DFT results

1. Hf0.5Zr0.5O2 (polar orthorhombic Pca2₁) doped with La on 6.25% of the cation sublattice and charge-balanced by vacancies on 1.56% of O sites, (001) layer biaxially strained by +1%, one Hf15Zr15La2O63 quasirandom cell, no configurational averaging: r²SCAN (remark: not checked against measurements) lattice constant a 5.351 Å, lattice constant b 5.128 Å, c 5.095 Å
2. Zr-substituted rutile TiO2 (1 Zr_Ti per 8-f.u. cell), stress-free, space group C2/m, the ideal rutile cell's axes a ≤ b: LDA (remark: not checked against measurements) a 4.589 Å, lattice parameter b 4.589 Å, lattice constant c 2.960 Å, formula unit volume Vfu 31.17 Å3, maximum lattice angle deviation from 90° 0.5 deg
3. zinc blende Al0.75Sc0.25N with Mg on 18.8% of the cation sites and compensating vacancies on 6.25% of the N sites, stress-free, one quasi-random Al27Sc12Mg9N45 cell: r²SCAN (remark: not checked against measurements) lattice constant a 4.588 Å
4. Dy-doped layered hexagonal GaN (8.33% of cation sites, layers held flat), σ = 0, single SQS configuration, Ga44Dy4N48: LDA (remark: not checked against measurements) lattice constant a 3.341 Å, c 4.665 Å
5. wurtzite GaN with Zn on 25% of the cation sites and W on 8.33% of the cation sites, stress-free, one quasi-random Ga32Zn12W4N48 cell: PBEsol (remark: not checked against measurements) lattice constant a 3.223 Å, c 5.231 Å
6. Be-doped layered hexagonal ZnO (50% of cation sites, layers held flat), σ = 0, single SQS configuration, Zn24Be24O48: LDA (remark: not checked against measurements) lattice constant a 3.002 Å, c 4.690 Å
7. (Al, H) co-doped rutile TiO2 (1 Ti-site Al and 1 interstitial H in 8 f.u.), lowest-energy config. found, fully strained (101) epi film on MoO2, SG P1, ideal rutile a, b, c axes: PBEsol (remark: not checked against measurements; for one orientation of the dopants) a 4.711 Å, lattice parameter b 4.782 Å, lattice constant c 2.906 Å, formula unit volume Vfu 32.69 Å3, maximum lattice angle deviation from 90° 2.4 deg
8. 180° domain wall on the (11-20) plane in wurtzite Zn0.750Ca0.250O, armchair inversion domain wall, one random 240-site supercell: r2SCAN+rVV10 a-axis lattice parameter (single domain) 3.367 Å, lattice parameter c of a single domain 5.217 Å
9. zinc blende Al0.67Sc0.33N with Ca on 4.17% of the cation sites and O on 4.17% of the anion sites, stress-free, one quasi-random Al30Sc16Ca2N46O2 cell: r²SCAN (remark: not checked against measurements) lattice constant a 4.569 Å
10. barium-doped TiO2 anatase with interstitial hydrogen (1 Ba in place of Ti and 2 H_int in 8 formula units), minimum-energy configuration among those examined, symmetry P1, at zero applied stress, ideal anatase axes ordered a ≤ b: PBEsol (remark: not checked against measurements; its symmetry isn't settled) a 3.799 Å, lattice parameter b 3.808 Å, lattice constant c 10.685 Å, formula unit volume Vfu 38.63 Å3, maximum lattice angle deviation from 90° 1.6 deg
11. Y,Gd-codoped polar orthorhombic (Pca2_1) HfO2 with Y on 6.25% and Gd on 6.25% of the cation sites and compensating vacancies on 3.12% of the O sites, σ = 0, single SQS configuration, Hf28Y2Gd2O62: r²SCAN (remark: not checked against measurements) lattice constant a 5.269 Å, lattice constant b 5.072 Å, c 5.128 Å
12. Sr and Hf co-doped wurtzite AlN (8.33% and 8.33% of cation sites, respectively), σ = 0, single SQS configuration, Al40Sr4Hf4N48: r²SCAN (remark: not checked against measurements) lattice constant a 3.220 Å, c 5.098 Å
13. layer-ordered Sc-substituted AlN (layered hexagonal, no buckling allowed, 41.7 cation% Sc in total, all in alternate basal planes), relaxed lattice, Al28Sc20N48 simulation cell: r²SCAN lattice constant a 3.485 Å, c 4.314 Å
14. cation-deficient rocksalt Al0.67Sc0.33N with 6.25% Ge and 2.08% compensating vacancies on the cation sublattice, σ = 0, single SQS configuration, Al28Sc16Ge3N48: LDA (remark: not checked against measurements) lattice constant a 4.184 Å
15. perovskite CaTiO3 with 1 Ti replaced by Ga and 1 O by F in a supercell of 8 formula units, minimum-energy configuration among those sampled, fully optimized, P1 symmetry, a ≤ b ≤ c in pseudocubic notation: LDA (remark: not checked against measurements) a 3.749 Å, lattice parameter b 3.766 Å, lattice constant c 3.791 Å, formula unit volume Vfu 53.52 Å3, mean bridging-anion bond angle between neighbouring octahedra 152.5 deg, maximum lattice angle deviation from 90° 1.3 deg
16. wurtzite GaN with La on 25% of the cation sites, stress-free, one quasi-random Ga36La12N48 cell: LDA (remark: not checked against measurements) lattice constant a 3.345 Å, c 5.355 Å
17. layered hexagonal (held flat) Al0.75Sc0.25N with La on 8.33% of the cation sites, clamped to the wurtzite phase's (0001) plane at 0% biaxial strain, one quasi-random Al32Sc12La4N48 cell: PBEsol (remark: not checked against measurements) lattice constant a 3.297 Å, c 4.650 Å
18. WC-type MoC: r²SCAN a 2.911 Å, lattice constant c 2.817 Å [observed: a = 2.9 Å (γ, hexagonal)]
19. layered hexagonal (held flat) Al0.67Sc0.33N with Be on 2.08% of the cation sites and O on 2.08% of the anion sites, stress-free, one quasi-random Al31Sc16BeN47O cell: r²SCAN (remark: not checked against measurements) lattice constant a 3.429 Å, c 4.293 Å
20. hexagonal YAgSi [No. 189]: r²SCAN a 7.043 Å, lattice constant c 4.188 Å
21. CrB-type TaB: PBEsol a 3.2642 Å, lattice parameter b 8.6468 Å, lattice constant c 3.1444 Å [observed: a = 3.279, b = 8.67, c = 3.155 Å (polycrystal, X-ray diffraction, on the paper's own axes)]
22. ZB GaN containing 4.17% boron (cation basis), σ = 0, single SQS configuration, Ga46B2N48: r2SCAN+rVV10 (remark: not checked against measurements) lattice constant a 4.453 Å
23. MgO:Sr (rock salt, 8 Sr_Mg in 16 f.u.), single SQS, zero stress, space group P1, pseudocubic axes with a ≤ b ≤ c: PBEsol (remark: not checked against measurements) a 4.647 Å, lattice parameter b 4.843 Å, lattice constant c 5.007 Å, formula unit volume Vfu 28.15 Å3, maximum lattice angle deviation from 90° 1.5 deg
24. Be and Ti co-doped wurtzite AlN (25% and 25% of cation sites, respectively), σ = 0, single SQS configuration, Al24Be12Ti12N48: PBEsol (remark: not checked against measurements) lattice constant a 3.129 Å, c 4.744 Å
25. Mg and Si co-doped wurtzite AlN (8.33% and 8.33% of cation sites, respectively), (0001) layer biaxially strained by 0%, one Al40Mg4Si4N48 quasirandom cell, no configurational averaging: r2SCAN+rVV10 (remark: not checked against measurements) lattice constant a 3.109 Å, c 4.983 Å
26. perovskite (SrTiO3)_4 cell with Al occupying 1 and Ta occupying 1 of the Ti positions, most stable configuration found, fully relaxed, P4/m symmetry, pseudocubic a ≤ b ≤ c: LDA (remark: not checked against measurements) a 3.833 Å, lattice parameter b 3.833 Å, lattice constant c 3.886 Å, formula unit volume Vfu 57.08 Å3, mean bridging-anion bond angle between neighbouring octahedra 171.5 deg
27. polar orthorhombic (Pca21) Hf0.5Zr0.5O2 with S on 3.12% of the anion sites, σ = 0, single SQS configuration, Hf16Zr16O62S2: LDA (remark: not checked against measurements) lattice constant a 5.227 Å, lattice constant b 5.034 Å, c 5.022 Å
28. anatase-phase TiO2 in which 1 In and 1 Ta replace Ti atoms in a cell of 8 formula units, minimum-energy configuration among those examined, no residual stress, sp. gr. P-42m, anatase parent-cell axes (a ≤ b): r2SCAN+rVV10 (remark: not checked against measurements; its symmetry isn't settled) a 3.813 Å, lattice parameter b 3.813 Å, lattice constant c 9.832 Å, formula unit volume Vfu 35.74 Å3
29. L21 Ni2VAl: r²SCAN (remark: the lattice has imaginary phonons at 295 K in one or more functionals) a 5.7484 Å [observed: a = 5.8 Å]
30. rhombohedral CaNi12B6 [No. 166]: r²SCAN lattice parameter a (hexagonal setting) 9.449 Å, hexagonal lattice constant c 7.325 Å
31. w-GaN:Sc with Sc at 8.33% of cation sites, (0001) layer biaxially strained by -1%, one Ga44Sc4N48 quasirandom cell, no configurational averaging: LDA (remark: not checked against measurements) lattice constant a 3.148 Å, c 5.184 Å
32. polar orthorhombic (Pca21) Hf0.5Zr0.5O2 with Be on 3.12% of the cation sites and compensating vacancies on 1.56% of the O sites, stress-free, one quasi-random Zr16Hf15BeO63 cell: r²SCAN (remark: not checked against measurements) lattice constant a 5.261 Å, lattice constant b 5.049 Å, c 5.096 Å